Computed values

Within PBEsol, the (111) surface of Rb2SbBr6 in Fm-3m, no. 225 (12.3 Å thin film) is found to have an electronic DOS in a window of about ±0.2 eV centered on the Fermi energy of 0.322 states/eV per atom.

CdI2-type FeBr2 in P-3m1 was studied in LDA, where its electronic DOS in a window of about ±0.2 eV centered on the Fermi energy equals 1.035 states/eV per atom, its avg. Fermi velocity v_F equals 1.073 10⁵ m/s, its spin polarization near the Fermi level equals -100 % and its highest spin moment of any atom equals 3.340 Bohr magnetons. In experiments on FeBr2 (P-3m1), the ordered moment is 4.4 μB (CdI2-type, for Fe).

The (0001) surface of omega-Zr (8.3 Å thin film) was studied in rVV10, where its electronic DOS in a window of about ±0.2 eV centered on the Fermi energy equals 1.499 states/eV per atom.

The (100) surface of GdPd2P2 in I4/mmm, no. 139 (4.1 Å thin film) was studied in PBE (remark: doubtful), where its electronic DOS in a window of about ±0.2 eV centered on the Fermi energy equals 0.555 states/eV per atom and its spin polarization near the Fermi level equals -29.73 %.

A (010) thin film of FeCoB2 (roughly 8 angstroms thick, using the ordered phase's crystallographic axes, outermost iron atoms replaced by nickel) was studied in LDA, where its electronic DOS in a window of about ±0.2 eV centered on the Fermi energy equals 0.694 states/eV per atom, its spin polarization near the Fermi level equals -12.11 % and its highest spin moment of any atom equals 0.837 Bohr magnetons.

The (110) surface of TaMn2Al in Fm-3m, no. 225 (8.4 Å thin film) was studied in PBEsol, where its electronic DOS in a window of about ±0.2 eV centered on the Fermi energy equals 0.932 states/eV per atom, its spin polarization near the Fermi level equals -37.29 % and its highest spin moment of any atom equals 2.247 Bohr magnetons.

HfTaTe4 in P2/m, no. 10 was studied in LDA, where its electronic DOS in a window of about ±0.2 eV centered on the Fermi energy equals 0.509 states/eV per atom.

Within PW91, WMo2Si6 in Immm, no. 71 is found to have an electronic DOS in a window of about ±0.2 eV centered on the Fermi energy of 0.082 states/eV per atom.

Within LDA, the (311) surface of NiAs2 in Fm-3m, no. 225 (8.8 Å thin film) is found to have an electronic DOS in a window of about ±0.2 eV centered on the Fermi energy of 0.508 states/eV per atom.

Within r2SCAN, the (11-20) surface of HfNb2VC4 in R3m (7.9 Å film) is found to have an electronic DOS in a window of about ±0.2 eV centered on the Fermi energy of 0.385 states/eV per atom.

Within PBEsol, the (11-20) surface of PtNiCuAl2 in P3m1, no. 156 (8.1 Å thin film) is found to have an electronic DOS in a window of about ±0.2 eV centered on the Fermi energy of 0.535 states/eV per atom.

Within PBEsol, the (100) surface of Ca2CuO2Cl2 in I4/mmm, no. 139 (7.7 Å thin film) is found to have an electronic DOS in a window of about ±0.2 eV centered on the Fermi energy of 0.310 states/eV per atom.

Within PBE, a (111) thin film of W (about 7 Å thick, with gold in place of the outermost tungsten) is found to have an electronic DOS in a window of about ±0.2 eV centered on the Fermi energy of 0.920 states/eV per atom.

Nb in Im-3m was studied in WC, where its electronic DOS in a window of about ±0.2 eV centered on the Fermi energy equals 1.486 states/eV per atom and its avg. Fermi velocity v_F equals 5.717 10⁵ m/s.

Within r2SCAN, the (100) surface of TaNb3V2C6 in C2/m, no. 12 (9.2 Å thin film) is found to have an electronic DOS in a window of about ±0.2 eV centered on the Fermi energy of 0.416 states/eV per atom.

Within PBEsol, the (110) surface of TiVSi4 in F222, no. 22 (4.1 Å thin film) is found to have an electronic DOS in a window of about ±0.2 eV centered on the Fermi energy of 0.752 states/eV per atom.